At the rVV10 level, Cr1 Ir1 Te1 (#63) shows a softest optical mode frequency at q = 0 (negative if unstable) of 68.28 cm^-1, an optical reflectance for 589 nm light of 57.27 %, an index of refraction at 589 nm of 4.626, an imaginary refractive index (589 nm) of 3.413, an index of refraction at 193 nm of 1.404 and an imaginary refractive index (193 nm) of 2.029. At the LAK level, B6 Sc1 V2 (#191) (P6/mmm ordering, 50% unlike pairs) shows a DOS within ~0.4 eV of E_F of 0.298 states/eV per atom. At the SevenNet-0 (machine-learned potential) level, Fe7 Pd1 (#139) shows a softest optical mode frequency at q = 0 (negative if unstable) of 73.65 cm^-1. Experimentally, unstrained Sc2O3 (Ia-3) has a volume of 11.92 Å³/atom (diffraction). At the GGA-PBEsol level, Sc2O3 (Pbca) (+1.2% biaxial strain in the (100) plane) shows a mean atomic volume of 11 Å³/atom. At the WC level, Nb1 O8 Ru3 (#12) (at p = 20 GPa) (remark: doubtful: it relaxed to a cell whose proportions differ from the given one's by over 8%) shows a mean atomic volume of 10 Å³/atom. According to AM05, Ba3 Co1 Nb2 O9 (#164) has a calculated VBM–CBM gap of 0.0 eV. At the HSE06 hybrid DFT level, Mn1 Pd3 Ti4 (#123) shows a compression modulus of 170 GPa. At the r2SCAN meta-GGA level, Hf1 O6 Ta1 V2 (#146) (in the TiTaV2O6 lattice) shows a nearest-neighbor distance averaged over all atoms of 2.018 Å and an avg. NN distance at the Hf site (6 neighbors) of 2.077 Å. According to GGA-PBEsol, C2 N2 S1 Sc8 Se3 (#12) ((001) in-plane biaxial strain of -3%) has a DOS within ~0.4 eV of E_F of 0.259 states/eV per atom, an E(ε) − E(0) of 25.97 meV per atom and a mean in-plane stress σ_∥ (positive = tensile) of -9.377 GPa. At the MACE-MPA-0 (machine-learned potential) level, K1 La1 O6 Ti2 (#123) shows a mean atomic volume of 12 Å³/atom. At the GGA-PBEsol level, Ge1 Li1 Na1 O6 Te1 (#146) ((0001) in-plane biaxial strain of +1%) shows an E(ε) − E(0) of 2.085 meV per atom and a mean in-plane stress σ_∥ (positive = tensile) of 3.134 GPa. According to GGA-PBEsol, Au5 Mo1 (#189) has a DOS within ~0.2 eV of E_F of 0.514 states/eV per atom, a spin polarization near E_F of 15.90 %, a Hill-averaged shear modulus G_H of 54.16 GPa, an E_VRH of 148.5 GPa, a C11 of 294.6 GPa and a C12 of 166.7 GPa. According to GGA-PBEsol, Ga1 Mn1 (#119) (remark: not the ground state) has a ρ of 7.444 g cm⁻³, a nearest-neighbor distance averaged over all atoms of 2.456 Å, a unit cell dimension a of 3.530 Å, a cell length c of 17.85 Å and an avg. NN distance at the Mn site (9 neighbors) of 2.593 Å. Experimentally, ZnSe (F-43m) has a shear modulus of 29 GPa (polycrystal, 298 K), a Young's modulus of 67.2 GPa (cubic), a C11 of 89.5 GPa (cubic, single crystal, 300 K, ultrasonic), a C12 of 48.8 GPa (cubic, 293 K) and a C44 of 40.6 GPa (298 K). At the GGA-PBEsol level, zinc-blende ZnSe shows a Hill-averaged shear modulus G_H of 28.81 GPa, an E_VRH of 75.38 GPa, a C11 of 89.38 GPa, a C12 of 53.53 GPa and a C44 of 39.61 GPa. At the MS-B86bl level, Gd1 Mg2 Pt9 (#166) (in the Mg2GdNi9 lattice) shows a DOS within ~0.4 eV of E_F of 0.493 states/eV per atom, a spin polarization near E_F of 0.31 % and a maximum site-projected spin moment of 6.819 Bohr magnetons. At the rMGGAC level, Cd1 Pb4 S5 (#79) shows a hole effective mass (harmonic mean over directions) of 0.396 mₑ. At the r2SCAN meta-GGA level, Cd1 O9 Sb2 Sr3 (#164) shows an E_f of -2.3 eV per atom. According to rMS-RPBEl, Cd1 Hg1 Mg1 S3 (#20) has an average electron effective mass of 0.18 mₑ. According to DFT-LDA, F6 In1 Ta1 (#148) (remark: doubtful: it includes the strain energy of another functional's geometry) has an E_f of -3.1 eV per atom. At the MACE-MPA-0 (machine-learned potential) level, Ba3 Ca1 Ge2 O8 (#164) (remark: without LO-TO splitting) shows a highest optical phonon frequency at Γ of 760 cm^-1. According to r2SCAN meta-GGA, As1 La1 S4 (#88) has a compression modulus of 63 GPa. At the GGA-PBEsol level, Pt3 Re1 Si4 Y2 (#115) shows a mean atomic volume of 17 Å³/atom. According to PET-OMat-S (machine-learned potential), P1 Se1 U1 (#129) has an E_f of -1.0 eV per atom. According to mBJ, PbSnMgTe3 (C2/m) (C2 order with 57% unlike pairs) (remark: doubtful: a label or description may not fit the structure that was computed) has a calculated VBM–CBM gap of 0.8 eV.